Calculated properties

compound & space group & functional & K0 [GPa] & experiment \\
\hline
barium cyanamide (BaCN2) & Pa-3 & r2SCAN+rVV10 & 52 & BaCN2 (tetragonal, I4/mcm): bulk modulus 69 GPa (powder, 300 K, high-pressure synchrotron X-ray diffraction in diamond anvil cell) \\